Calculated properties

crystal & symmetry & case & functional & remark & result & measured \\
\hline
Sr2ScBiO6 & P2_1/c & - & HSE & - & average volume per atom 13.7 Å3/atom & - \\
Mg4AuSn & R-3m & neutral O interstitial, 24-atom cell, from the pure elements & r²SCAN & doubtful & formation energy E_f -2.87 eV & - \\
RbBaBr3 & Pmmn & (100) surface, 9.8 Å film & HSE & - & calculated band gap 4.93 eV & - \\
In2Au4SbBi & I4/mmm & neutral vacancy on the In sublattice, 32-atom cell, from the pure elements & r²SCAN-L & doubtful: it includes the strain energy of another functional's geometry & formation energy E_f 0.88 eV & - \\
AlB2N2P & I-4m2 & - & HSE & - & enthalpy of formation -0.67 eV per atom & - \\
HfZrS2Se2 & Pm & two-dimensional (2D) nanosheet, 2 layers & HSE06+D3(BJ) & doubtful & ionisation energy 6.33 eV & - \\
Nb2CrFe3 & P6_3/mmc & - & r²SCAN & doubtful; without LO-TO splitting & highest-frequency Γ mode without LO–TO splitting 373 cm⁻¹ & - \\
Cs2Ge3Te5 & C2/m & - & GGA-PBEsol & - & enthalpy of formation -0.41 eV per atom & - \\
MgRuIrSn & F-43m & (110) slab, 6.7 Å film & GGA-PBEsol & - & density of states within about 0.2 eV of the Fermi energy 0.902 states/eV per atom & - \\
Ba2BiI & R-3m & (11-20) slab, 12.6 Å film & HISS & - & calculated band gap 1.22 eV & - \\
HZn2PO5 & P-1 & Sb on the Zn site (site 2 of 2), 12.5% Sb & r²SCAN & - & cell parameter a 5.690 Å; lattice parameter b 5.750 Å; c-axis length 6.552 Å; average of the 5 shortest interatomic distances from the doping site 2.390 Å; per-atom volume change ΔV/V0 5.390 % & - \\
SrPtH4 & Immm & (001) slab, 10.5 Å film & HSEsol & - & calculated band gap 2.72 eV & - \\
Ti2GaC MAX phase & P63/mmc & P substituting for C, 1 in 8 & r²SCAN & - & substitution energy E_sub 1.19 eV & - \\
B20 RuSi & - & Cd on the Si site, 1 in 16 & HSE & - & calculated max. energy gap near EF 0.438 eV; calculated E_gap (HOMO-LUMO) 0.000 eV & undoped RuSi (P213): band gap 0.26 eV (electrical transport) \\
Mg2Cd4ZnSe7 & R3m & neutral Cd vacancy (site 3 of 4), 42-atom cell, from the pure elements & MACE-MPA-0 (machine-learned potential) & - & formation energy E_f 2.41 eV & - \\
TaSn2SSe5 & Cm & neutral vacancy on the Se sublattice (site 3 of 5), 27-atom cell & rVV10 & - & density of states within about 0.4 eV of the Fermi energy 0.332 states/eV per atom & - \\
Sr2IrAuC & P4/mmm & B substituting for C, 1 in 6 & GGA-PBEsol & - & substitution energy E_sub 0.78 eV & - \\
Ba2SO5 & C2 & - & MACE-MPA-0 (machine-learned potential) & - & average volume per atom 18.6 Å3/atom & - \\
Hf2GaC & R-3m & (11-20) slab, 6.5 Å film & r²SCAN & - & electron work function 3.32 eV & - \\
Sc3FeC3 & Cmcm & Mo on the Fe site, 1 in 4 & HSE & - & density of states within about 0.4 eV of the Fermi energy 0.193 states/eV per atom; spin polarization ratio near the Fermi energy 46.56 %; total magnetic moment per cell 9.988 μ_B; max. atomic spin moment ms 2.835 μ_B & - \\
Sc3NiAl5 & P-62m & (10-10) slab, 17.3 Å film & HSE & - & density of states within about 0.2 eV of the Fermi energy 0.436 states/eV per atom & - \\
Ti3TaC & C2/m & B substituting for C, 1 in 6 & r²SCAN & - & substitution energy E_sub 1.37 eV & - \\
Pt2Ni3Al5 & P4/mmm & (110) slab, 8.3 Å film & HSE & - & electron work function 4.91 eV & - \\
Cu2VS4 & - & P on the S site in a sheet, 1 in 16 & HSE & - & density of states within about 0.4 eV of the Fermi energy 0.241 states/eV per atom & - \\